Q: What does PBE+D3(BJ) give for trigonal W₂S₃Se (space group P3m1)?
A: The mean atomic volume is 18.0 Å³/atom.

Task: estimate the r2SCAN result for Ga4PAsSb2 (space group Pm).
Answer: mean atomic volume 25.0 Å³/atom

Q: What does PET-OMat-S (machine-learned potential) give for rhombohedral Cd₃Mg₄S₄Se₃ (space group R3m) (-1.2% (112̄0) biaxial strain)?
A: The mean atomic volume is 25.7 Å³/atom.

When WSi2 (I4/mmm) is measured, the volume is 13.48 Å³/atom (diffraction).
Task: estimate the PBE result for hexagonal WSi₂ (tungsten disilicide) (space group P6/mmm).
Answer: mean atomic volume 14.1 Å³/atom

Task: estimate the r2SCAN+D3(BJ) result for cubic Ga₄SbAs₃ (space group P4̄3m).
Answer: mean atomic volume 23.9 Å³/atom

Experimentally, unstrained BP (F-43m) has a volume of 11.68 Å³/atom (diffraction).
Q: What does vdW-DF-cx give for BP (space group P63/mmc) (+0.5% uniaxial strain along [1-100])?
A: The mean atomic volume is 15.8 Å³/atom.

Task: estimate the rigid-ion Morse (force field) result for monoclinic Si₂GeO₆ (space group C2).
Answer: mean atomic volume 13.7 Å³/atom

Task: estimate the PET-OMat-S (machine-learned potential) result for tetragonal LaGe₂ (lanthanum digermanide) (space group I4/mmm).
Answer: mean atomic volume 26.8 Å³/atom

Task: estimate the PBE result for orthorhombic TiVGe₂Si₂ (space group F222) (+1.6% uniaxial deformation along [100]).
Answer: mean atomic volume 14.6 Å³/atom

Q: What does PET-OMAD-S (machine-learned potential) give for rhombohedral VTaC₂ (space group R3̄m) (+1% (101̄0) biaxial strain)?
A: The mean atomic volume is 10.0 Å³/atom.

Q: What does PBEsol give for trigonal CdZnSSe (space group P3m1)?
A: The mean atomic volume is 23.8 Å³/atom.

Experimentally, SiO2 (P3121) has a volume of 12.62 Å³/atom (diffraction).
Q: What does BKS (force field) give for hexagonal SiO₂ (silicon dioxide) (space group P6₃22)?
A: The mean atomic volume is 16.9 Å³/atom.